Calculated properties

r2SCAN with HSE06 band edges predicts that a chromium substitutional on gallium in gallium aluminum nitride GaAlN2 [P3m1] has a zero-phonon energy for hole capture at a centre of charge 0 of 2.69 eV, a reorganization energy for hole capture by the q = 0 defect of 0.72 eV, a mean phonon energy ħω for hole capture at q = 0 of 77 meV, a lower-bound estimate of the Huang–Rhys parameter S for hole trapping in charge state 0 of 9.4, a ΔEb (classical, nonradiative hole capture, q = 0) of 1.34 eV and a luminescence peak if a centre of charge 0 captures a hole radiatively of 1.97 eV.
When AlCuTe2 (I-42d) is measured, the band gap is 2.06 eV. r2SCAN+rVV10 predicts that chalcopyrite AlCuTe2 has a calculated Eg^dir (with SOC) of 1.55 eV.
r2SCAN with HSE06 band edges gives a magnesium substitutional on gallium in Ga3CuAs2Se2 [P-4m2] (site 2f at 0.5 0.5 0.25, in the growth that favours it most) a defect formation energy at the valence band maximum (q = 0) of 1.14 eV and a defect formation energy at the valence band maximum (q = -1) of 1.19 eV.
HSE06 predicts that a complex of a substitutional tellurium atom and hydrogen in an interstitial position in Si has a net spin moment at charge +1 of 0 μ_B.
r2SCAN with HSE06 band edges predicts that a missing lanthanum atom in LaSeF [P6_3/mmc] (in the growth that favours it most) has a ΔHf (EF = E_VBM + Eg/2) of 2.81 eV.
r²SCAN predicts that a Ta2Pr2O7Cl2(40-1) slab [C2/m] (terminated by Cl over O) (remark: 4f levels left out) has a height of occupied surface states above the valence-band maximum (VBM) of 0.19 eV and an azimuthally averaged tensile surface stress of 0.5 N/m.
r2SCAN with HSE06 band edges predicts that a chlorine substitutional on oxygen in scheelite-type MoBaO4 has a (0/+) CTL above the VBM of 3.64 eV and a (0/+) CTL below the CBM of 1.95 eV.
HSE06 predicts that a barium self-interstitial in barium silicide Ba2Si [Pnma] (remark: further charges may be stable) has a (+/2+) CTL above the VBM of 0.29 eV, a (+/2+) CTL below the CBM of 0.01 eV, a (0/+) CTL above the VBM of 0.30 eV and a (0/+) CTL below the CBM of 0.00 eV.
r2SCAN with HSE06 band edges predicts that a nitrogen substitutional on oxygen in ZnSe2O5 [Pbcn] (site 4c at 0 0.43 0.25, in equilibrium with the phases into which the crystal would decompose) has a ΔHf (EF = E_VBM + Eg/2) of 3.00 eV.
HSE06 gives an AsSe2(110) slab [C2/m] (terminated by As over AsSe, from the bulk band edges) an ionization potential (IP) of 5.09 eV.
r²SCAN predicts that an intermetallic TiNb4(001) slab [Fmmm] (terminated by Ti over Nb) has an electron work function of 4.22 eV.
r²SCAN gives an intermetallic Sr5In3(101) slab [I4/mcm] (terminated by Sr over Sr and In and, on the other side, terminated by Sr over In) a surface energy averaged over both terminations of 0.59 J/m2 and an average of the principal surface stresses (mean of both faces, tension positive) of 0.3 N/m.
r²SCAN gives an intermetallic Ag2Zn(103) slab [I4/mmm] (terminated by Ag2Zn over Ag2Zn) an azimuthally averaged tensile surface stress of 1.7 N/m.
r2SCAN+rVV10 gives the sodium tin sulfide Na2Sn2S3 [Cm] a calculated minimum vertical gap between the valence and conduction bands of 1.64 eV and a calculated Eg (with SOC) of 1.58 eV.
r²SCAN gives a randomly substituted solid solution of Cu2CdSi0.875Ge0.125S4 [Pmn2_1] a ΔEf of -0.63 eV atom⁻¹.
HSE06 predicts that a missing oxygen atom in rutile TiO2 [P4_2/mnm] (remark: further charges may be stable) has a zero-phonon energy for hole capture at a centre of charge +1 of 3.12 eV, a reorganization energy for hole capture by the q = +1 defect of 0.78 eV, a mean phonon energy ħω for hole capture at q = +1 of 81 meV, a lower-bound estimate of the Huang–Rhys parameter S for hole trapping in charge state +1 of 9.7, a ΔEb (classical, nonradiative hole capture, q = +1) of 1.75 eV and a luminescence peak if a centre of charge +1 captures a hole radiatively of 2.34 eV.
r²SCAN predicts that an intermetallic NdCr4Al8(110) slab [I4/mmm] (terminated by a half layer of Cr over 2 Al) has an azimuthally averaged tensile surface stress of 1.1 N/m.
r2SCAN+rVV10 predicts that the (100) facet of thallium vanadium selenide Tl3VSe4 [I-43m] (terminated by 2 Se over Tl3V) has a height of occupied surface states above the valence-band maximum (VBM) of 0.22 eV and an azimuthally averaged tensile surface stress of 0.3 N/m.
r2SCAN with HSE06 band edges gives a zirconium substitutional on yttrium in yttrium copper tungsten oxide YCuW2O8 [P-1] (remark: further charges may be stable) a number of unpaired electrons in the +1 charge state of 0.00 and a number of unpaired electrons in the 0 charge state of 1.
r²SCAN gives a randomly substituted solid solution of Ta0.222Nb0.778Ge2 [P6_222] a ΔEf of -0.30 eV atom⁻¹.
r²SCAN gives an intermetallic NiPt(20-1) slab [C2/m] (terminated by Ni over Pt) a magnetic moment within the atomic spheres of the uppermost Ni atoms of 1.10 μ_B and a magnetic moment within the atomic spheres of the uppermost Pt atoms of 0.39 μ_B.
r2SCAN+rVV10 with HSE06 band edges predicts that a thallium substitutional on lead in lead titanium oxide Pb2Ti3O8 [C2/m] (in the growth that favours it most) has a ΔHf (EF = E_VBM + Eg/2) of -0.08 eV.
r2SCAN+rVV10 gives intermetallic Sr2RhIr [Cm] a calculated bandgap in the monolayer limit of 0.00 eV.
r2SCAN with HSE06 band edges gives interstitial H in TaVO5 [P21/c] (remark: further charges may be stable) an emission FWHM at 300 K for hole capture in charge state 0 of 0.73 eV.